Within HISS, Ta2Si [No. 164] (-3% (10-10) biaxial strain) (remark: without LO-TO splitting) is found to have a highest optical phonon frequency at Γ of 464 cm-1. CsAuF6 [R-3] (-3% biaxial strain in the (10-10) plane, other dimensions held) was studied in DFT (PBEsol) (remark: without LO-TO splitting), where its highest optical phonon frequency at Γ equals 617 cm-1. Experimentally, unstrained CsAuF6 (R-3) has a highest zone-centre phonon of 640 cm⁻¹ (powder, infrared absorption). Within MACE-MPA-0 (machine-learned potential), NbTaSrBa3S9 [No. 156] (remark: without LO-TO splitting) is found to have a highest optical phonon frequency at Γ of 424 cm-1. Within BLYP, CdNi2Sc3 [No. 123] (remark: without LO-TO splitting) is found to have a highest optical phonon frequency at Γ of 249 cm-1.